We ran r2SCAN+rVV10 on monoclinic CrSnO<sub>4</sub>F<sub>2</sub> (space group C2/m, #12) and found that its E<sub>form</sub> is -2.00 eV per atom.
We ran r2SCAN+rVV10 on monoclinic Sn<sub>2</sub>Se<sub>3</sub> (space group P2<sub>1</sub>/m, #11) and found that its crystallographic density D<sub>x</sub> is 5.84 g/cm3, its decomposition energy ΔE<sub>d</sub> (compound minus competing phases) is 33 meV per atom, its cohesive energy E<sub>c</sub> is 3.43 eV per atom and its electronic DOS g(E<sub>F</sub>) is 0.19 per eV per atom.
When the (101) surface of LaCuAs2 (space group P4/nmm) is calculated with r2SCAN+rVV10, the work function is 4.43 eV.
We ran r2SCAN on monoclinic Ti<sub>8</sub>MoC<sub>6</sub>Sb<sub>2</sub> (space group Cm, #8) and found that its E<sub>form</sub> is -0.80 eV per atom.
When orthorhombic Cs<sub>17</sub>Pr<sub>18</sub>CuS<sub>36</sub> (space group Amm2, #38) is calculated with HSEsol (remark: 4f moments left out), the net magnetization is 0.00 μB per atom.
We ran r2SCAN on orthorhombic Cs<sub>3</sub>KCo<sub>2</sub>W<sub>2</sub>N<sub>7</sub> (space group Cmcm, #63) and found that its E<sub>form</sub> is -0.39 eV per atom.
When Sc5Ir2O12 (space group C2/m) is calculated with PBE0, the cell volume per atom is 11.3 A^3/atom.
We ran r2SCAN on triclinic Fe<sub>2</sub>NiRhAs<sub>8</sub> (space group P-1, #2) and found that its maximum local magnetic moment is 1.25 Bohr magnetons, its net magnetization is 0.00 T, its magnitude of the spin polarization at the Fermi level is 0.00 % and its min(E<sub>non</sub>-FM) − E<sub>FM</sub> is -25 meV per magnetic atom.
We ran r2SCAN on orthorhombic EuAl (space group Pmmn, #59) and found that its E<sub>form</sub> is -0.35 eV per atom.
We ran r2SCAN+rVV10 on orthorhombic Gd<sub>3</sub>NTe<sub>3</sub> (space group Cmce, #64) and found that its maximum local magnetic moment is 6.85 Bohr magnetons, its net magnetization is 0.00 T and its min(E<sub>non</sub>-FM) − E<sub>FM</sub> is -3 meV per magnetic atom.
Measurements on CsCuZrSe3 (Cmcm) find a volume of 26.32 Å³/atom (153 K, diffraction). We ran r2SCAN+rVV10 on orthorhombic CsCuZrSe<sub>3</sub> (space group Cmcm, #63) and found that its cell volume per atom is 26.3 A^3/atom.
We ran r2SCAN+rVV10 on Ca2CdO3 (space group C2/m) and found that its E<sub>form</sub> is -2.64 eV per atom.
We ran the study of doping limits (r2SCAN+rVV10, against HSE06's band edges) on hexagonal RbCuTe (space group P6<sub>3</sub>/mmc, #194) and found that its lowest Fermi level attainable by p-type doping, referenced to the VBM is -1.06 eV and its n-type doping limit below the CBM is 1.10 eV.
When the orthorhombic Au<sub>2</sub>SiS<sub>3</sub>(010) surface (space group Fmmm, #69) is calculated with r2SCAN+rVV10, the VBM depth below vacuum is 5.87 eV.
When monoclinic Ca<sub>3</sub>LaH<sub>9</sub> (space group Cm, #8) is calculated with DD-r2SCANH with spin-orbit coupling, the computed electronic band gap is 2.30 eV.
We ran r2SCAN on monoclinic ScHf<sub>5</sub>S<sub>8</sub> (space group C2/m, #12) and found that its bulk modulus is 103 GPa.
We ran r2SCAN on triclinic Sc<sub>6</sub>Nb<sub>3</sub>C<sub>8</sub> (space group P1, #1) and found that its cell volume per atom is 12.9 A^3/atom.
We ran r2SCAN on orthorhombic SiN (space group Pbca, #61) and found that its bulk modulus is 170 GPa.
When triclinic Sc<sub>6</sub>TiNb<sub>5</sub>O<sub>24</sub> (space group P-1, #2) is calculated with r2SCAN (remark: the magnetic order is undecided), the net magnetization is 0.03 μB per atom.
When tetragonal Pr<sub>2</sub>Ru<sub>3</sub>Ge<sub>5</sub> (space group P4/mnc, #128) is calculated with r2SCAN (remark: 4f levels left out), the computed electronic band gap is 0.00 eV.
We ran r2SCAN+D4 on trigonal Ge<sub>2</sub>Sb<sub>2</sub>Se<sub>5</sub> (space group P-3m1, #164) and found that its computed electronic band gap is 0.38 eV.
When orthorhombic Lu<sub>2</sub>Zn<sub>6</sub>Th<sub>2</sub>O<sub>6</sub>S<sub>7</sub> (space group Amm2, #38) is calculated with r2SCAN, the E<sub>form</sub> is -2.31 eV per atom.
We ran r2SCAN on the orthorhombic FeCoB(110) surface (space group Ima2, #46) and found that its specific surface energy is 2.76 J/m^2.
We ran r2SCAN on trigonal Sr<sub>14</sub>Ni<sub>7</sub>O<sub>27</sub> (space group P3, #143) (remark: the magnetic order is undecided) and found that its maximum local magnetic moment is 1.58 Bohr magnetons, its net magnetization is 0.04 T and its min(E<sub>non</sub>-FM) − E<sub>FM</sub> is 0.0 meV per magnetic atom.